Calculated properties

In2GaP3 (Imm2, orthorhombic), +2.25% shear strain between [010] and [001]
functional: GGA-PBEsol
calculated minimum direct energy gap: 0.796 eV

CuNbO3 (R-3, rhombohedral)
functional: PBE+D2
calculated minimum direct energy gap: 1.246 eV
experimental value: CuNbO3 (C2/m): smallest direct gap 2.09 eV (powder, diffuse reflectance)

ordered Al0.25Ga0.75P (P-43m, cubic), -1.5% biaxial strain in the (001) plane
functional: HSE06@PBE
calculated minimum direct energy gap: 2.150 eV

Ba2TiSnO6 (Pmm2, orthorhombic)
functional: HSE
calculated minimum direct energy gap: 4.034 eV